{"formula": "BaPbTi₂O₆ (barium lead titanium oxide)", "sg": "No. 123", "case": "on the lattice of SrPbTi2O6", "xc": "PBEsol", "calculated lowest direct band-gap energy E_dir [eV]": 1.492}
{"formula": "PtAg2Ir3", "sg": "P4mm", "xc": "PET-OMat-S (machine-learned potential)", "lowest Γ-point phonon frequency excluding acoustic modes (imaginary reported as negative) [1/cm]": 60.08}
{"formula": "Au2BiScO4", "sg": "P-3m1", "case": "on the lattice of Au2BiGaO4", "xc": "r²SCAN", "hole effective mass (harmonic mean over directions) [m_e]": 0.429}
{"formula": "AgBr", "case": "sheet", "xc": "PBEsol", "calculated lowest direct band-gap energy E_dir [eV]": 1.803}
{"formula": "AlNbO4", "sg": "P-4m2", "xc": "PBE", "static ε_r": 186, "experimental value": "AlNbO4 (C2/m): static permittivity 12 (ceramic, at microwave frequency)"}
{"formula": "SbIn", "sg": "No. 12", "xc": "PBEsol", "mean atomic volume [Å^3/atom]": 26, "experimental value": "SbIn (F-43m): volume 33.85 Å³/atom (diffraction)"}
{"formula": "Pb3SnHf2O9", "sg": "P4/mmm", "xc": "HSE06", "calculated electronic band gap [eV]": 3.6}
{"formula": "Sn-Al compound SnAl₂", "sg": "No. 71", "xc": "PBE", "mean atomic volume [Å^3/atom]": 21}
{"formula": "sulvanite-type Cu₃NbS₄", "xc": "MACE-MPA-0 (machine-learned potential)", "modulus of rigidity (Hill average) [GPa]": 24.08, "Young's modulus (Voigt–Reuss–Hill average) [GPa]": 60.19, "single-crystal elastic constant C11 [GPa]": 89.41, "single-crystal elastic constant C12 [GPa]": 15.41, "single-crystal elastic constant C44 [GPa]": 17.94, "Poisson's ratio from the Hill-averaged bulk and shear moduli": 0.250}
{"formula": "CuGaO2", "sg": "P3m1", "case": "at 6 GPa", "xc": "PBE", "(V − V_0)/V_0 [%]": -5.222}
{"formula": "TiWO₅ (titanium tungsten oxide)", "sg": "No. 26", "xc": "TPSS", "electron effective mass m* [m_e]": 1.01}
{"formula": "PbZrNBi", "sg": "P3m1", "xc": "PBE", "ΔE_f [eV/atom]": -0.5}
{"formula": "Mn3Fe3GaBi", "sg": "P-6m2", "case": "-3% uniaxial strain along [0001]", "xc": "PBEsol", "net magnetic moment μ [Bohr magnetons per atom]": 1.4}
{"formula": "Ge₃Si₃N₈", "sg": "No. 6", "case": "-1.5% biaxial strain in the (001) plane", "xc": "r²SCAN", "lattice parameter a [Å]": 7.692, "lattice parameter b [Å]": 2.948, "cell length c [Å]": 7.872, "ρ [g/cm³]": 4.411, "⟨d_NN⟩ [Å]": 1.757, "shortest bond length from Si to its first coordination sphere [Å]": 1.728}
{"formula": "NbTaP₂ (niobium tantalum phosphide)", "sg": "No. 187", "case": "-3% uniaxial strain along [1-100]", "xc": "LDA", "calculated electronic band gap [eV]": 0.0}
{"formula": "MgGeN2", "sg": "P3m1", "xc": "PBEsol", "modulus of rigidity (Hill average) [GPa]": 71.72, "Young's modulus (Voigt–Reuss–Hill average) [GPa]": 183.6, "single-crystal elastic constant C11 [GPa]": 251.6, "single-crystal elastic constant C12 [GPa]": 97.91, "single-crystal elastic constant C13 [GPa]": 68.04}
{"formula": "I₂O₅", "sg": "No. 14", "case": "+1.5% biaxial strain in the (010) plane", "xc": "r²SCAN", "electron effective mass m* [m_e]": 0.86}
{"formula": "ZrMoN₂ (zirconium molybdenum nitride)", "sg": "No. 164", "xc": "MS2", "remark": "doubtful: it includes the strain energy of another functional's geometry", "ΔE_f [eV/atom]": -0.9}
{"formula": "NbWS₃Se", "sg": "No. 12", "case": "+1.5% biaxial strain in the (100) plane, other dimensions held", "xc": "optB88-vdW", "remark": "doubtful", "density of states N(E) averaged over approximately E_F ± 0.4 eV [states/eV per atom]": 0.461}
{"formula": "Zn₄S₃Se", "sg": "No. 156", "xc": "RPBE", "remark": "without LO-TO splitting", "highest optical phonon frequency at Γ [1/cm]": 310}
{"formula": "Ir₂Ni₆GeSi₇", "sg": "No. 6", "xc": "r²SCAN", "mean atomic volume [Å^3/atom]": 13}
{"formula": "InGaAl₂Sb₄ (indium gallium aluminum antimonide)", "sg": "No. 160", "xc": "SevenNet-l3i5 (machine-learned potential)", "bulk modulus K [GPa]": 38}
{"formula": "InTaO₄ (indium tantalum oxide)", "sg": "No. 141", "xc": "PBE", "calculated lowest direct band-gap energy E_dir [eV]": 2.981}
{"formula": "InGa₄P₂Sb₃", "sg": "No. 160", "xc": "PBEsol", "mean atomic volume [Å^3/atom]": 26}
{"formula": "CdZnGeO₄", "sg": "No. 26", "xc": "HSE06@PBE", "calculated lowest direct band-gap energy E_dir [eV]": 2.640}
{"formula": "NaCuO2", "sg": "P4/mmm", "xc": "TPSS", "density of states N(E) averaged over approximately E_F ± 0.2 eV [states/eV per atom]": 0.811, "average band velocity magnitude at E_F [10⁵ m/s]": 2.614}
{"formula": "Fe", "sg": "No. 139", "xc": "EAM (force field)", "remark": "doubtful", "mean atomic volume [Å^3/atom]": 12, "experimental value": "Fe (Im-3m): volume 11.73 Å³/atom (diffraction)"}
{"formula": "GeSi2O6", "sg": "C222", "case": "at 6 GPa", "xc": "PET-MAD-S 1.6 (machine-learned potential)", "mean atomic volume [Å^3/atom]": 14}
{"formula": "CaGeMoO₆", "sg": "No. 149", "case": "on the lattice of SrGeMoO6", "xc": "PBE", "electron effective mass m* [m_e]": 0.81}
{"formula": "PbSe (lead selenide)", "case": "two-dimensional crystal, -1% uniaxial strain in its plane, at right angles to a shortest lattice vector", "xc": "PET-OMat-S (machine-learned potential)", "remark": "without LO-TO splitting", "highest optical phonon frequency at Γ [1/cm]": 163}
{"formula": "La₂YAlO₆ (lanthanum yttrium aluminum oxide)", "sg": "No. 38", "xc": "MACE-MPA-0 (machine-learned potential)", "remark": "without LO-TO splitting", "highest optical phonon frequency at Γ [1/cm]": 698}
{"formula": "Hg₂SSe", "sg": "No. 166", "xc": "r²SCAN", "average band velocity magnitude at E_F [10⁵ m/s]": 5.231}